First-principles data

formula; space group; system; method; remark; result; experimental value
ZrS₂; -; nanosheet, +2% biaxial strain in its plane; LDA; without LO-TO splitting; top zone-centre optical mode 334 cm^-1; -
cubic YSi; Pm3̄m, No. 221; -; SevenNet-0 (machine-learned potential); -; energy per atom referenced to the Cmcm structure 256.5 meV/atom; -
monoclinic LuScSi₂O₇; C2, No. 5; +1.2% biaxial strain in the (100) plane; PBE; -; reciprocal of the direction-averaged inverse hole effective mass 2.902 m0; -
orthorhombic Ba₂BiNbO₆; Amm2, No. 38; -; PBE; doubtful; effective mass of electrons 2.54 m0; -
orthorhombic LaScS₃; Pnma, No. 62; -; PBEsol; -; calculated Eg 1.6 eV; -
α-TiNBr; -; -1.5% biaxial strain in the (001) plane; PET-OMAD-S+D3(BJ) (machine-learned potential); -; "strain energy per atom 5.615 meV/atom; mean in-plane stress (negative in compression) -3.597 GPa"; -
HfZrS4; -; sheet, -1.5% biaxial strain in its plane; PBE; -; ionization energy 6.3 eV; -
Sn2Ge2STe3; Cm; +2% biaxial strain in the (010) plane, other dimensions held; PBE; -; "mean nearest-neighbor separation 2.833 Å; shortest Sn–neighbor distance in the first coordination shell 2.769 Å; longest center-to-vertex distance in the Sn coordination polyhedron 3.436 Å"; -
half-Heusler TiNiSn; -; -; PBE; -; "cell parameter a 5.949 Å; density ρ 7.108 g cm⁻³; mean nearest-neighbor separation 2.576 Å; shortest Ni–neighbor distance in the first coordination shell 2.576 Å; longest center-to-vertex distance in the Ni coordination polyhedron 2.576 Å"; a = 5.935 Å (X-ray powder diffraction), density 7.14 g/cm³ (AgAsMg type, powder, X-ray density)
orthorhombic HfSn₃O₈; Pmmm, No. 47; at 6 GPa; PBEsol; -; "longest center-to-vertex distance in the O coordination polyhedron 2.192 Å; ΔV/V -2.487 %"; -
tetragonal Cs₂SnGeCl₆; P4/mmm, No. 123; -; PBEsol; -; atomic volume 31 A^3/atom; -
GeSe; -; nanosheet; PBEsol; -; calculated Eg (direct) 0.896 eV; -